InBr (P3̄m1, #164) by DFT-HSE06 → calculated smallest direct gap 2.17 eV [experimental value: InBr (Cmcm): smallest direct gap 2.33 eV (2 K, polarised reflection)]